compound, symmetry, system, method, result, experiment
tetragonal TiCo4Al3, I4/mmm, at p = 9 GPa, DFT-r2SCAN, DOS near E_F (about ±0.2 eV) 0.461 states/eV per atom; spin polarisation near the Fermi level 72.48 %; maximum local spin moment 0.480 μ_B, -
orthorhombic Zr8Co3Cu, C222, (010) plane strained biaxially by +0.5%, DFT-r2SCAN, unit-cell parameter a 5.428 angstrom; b-axis lattice constant 9.037 angstrom; c 9.035 angstrom; crystallographic density D_x 7.270 g/cm³; mean NN distance 2.701 angstrom; shortest Zr–X distance (X in the first shell) 2.670 angstrom, -
Lu3NiAl3Ge2, P-62m, -, DFT-PBEsol, reflectivity at 589 nm 50.99 %; refractive index n (λ = 589 nm) 4.043; absorption index k at 589 nm 2.750; refractive index n (λ = 193 nm) 1.166; absorption index k at 193 nm 2.245, -
Ge3Si4C5, P3m1, -, DFT-r2SCAN, volume per atom 12.7 Å^3/atom, -
TiW2NiSi4, Pm, +2.4% uniaxial strain along [010], r2SCAN+rVV10, DOS near E_F (about ±0.2 eV) 0.618 states/eV per atom; E_strain 2.616 meV/atom; stress along the uniaxial loading direction (positive for tension) 2.520 GPa, -
Mn5Si3, P63/mcm, -, DFT-r2SCAN, unit-cell parameter a 6.678 angstrom; c 4.529 angstrom; crystallographic density D_x 6.816 g/cm³; mean NN distance 2.286 angstrom; shortest Mn–X distance (X in the first shell) 2.264 angstrom; longest Mn–neighbour distance in the first coordination sphere 2.835 angstrom, "a = 6.912, c = 4.812 Å, density 6.02 g/cm³ (hexagonal, theoretical density)"
RuCo2NiIrAl5, Amm2, -, DFT-r2SCAN, total magnetic moment per atom 0.08 μB per atom, -
inverse perovskite Sc3InN, -, at p = 3 GPa, WC, volume per atom 16.8 Å^3/atom, Sc3InN (Pm-3m) at ambient pressure: volume 17.60 Å³/atom (diffraction)
Ti3CrB4, R-3m, -, PBEsol+DMFT, largest paramagnetic-state d-shell local moment at long times 0.113 μ_B; max. instantaneous d moment 1.808 μ_B; quasiparticle mass enhancement 1.087, -
monoclinic AgZnGaS3, Cm, (001) plane strained biaxially by -2%, HLE17, average electron effective mass 0.25 m₀, -
monoclinic Ba2YInAg2S2Se4, C2/m, uniaxial strain ε = -0.75% along [100], DFT-PBEsol, calculated E_g^dir 0.550 eV, -
rhombohedral tungsten diboride, R-3m, -, DFT-PBEsol, ΔH_f -0.39 eV per atom, -
rhombohedral CdSc2SnO6, R3, uniaxial strain ε = +1% along [0001], DFT-r2SCAN, unit-cell parameter a 5.420 angstrom; c 14.71 angstrom; crystallographic density D_x 5.552 g/cm³; mean NN distance 2.076 angstrom; shortest Sc–X distance (X in the first shell) 2.057 angstrom; longest Sc–neighbour distance in the first coordination sphere 2.216 angstrom, -
Cs2AgBiBr6, Fm-3m, -1.2% biaxial strain in the (001) plane, DFT (LDA), directionally averaged hole effective mass (harmonic mean) 0.295 m₀; E_strain 2.330 meV/atom; avg. in-plane stress (+ = tension) -0.959 GPa, -
SrW2Se6, C2/m, -, PET-MAD-S 1.6 (machine-learned potential), volume per atom 27.0 Å^3/atom, -
monoclinic HfSnSe2Te2, C2/m, -, DFT (LDA), DOS near E_F (about ±0.2 eV) 0.460 states/eV per atom, -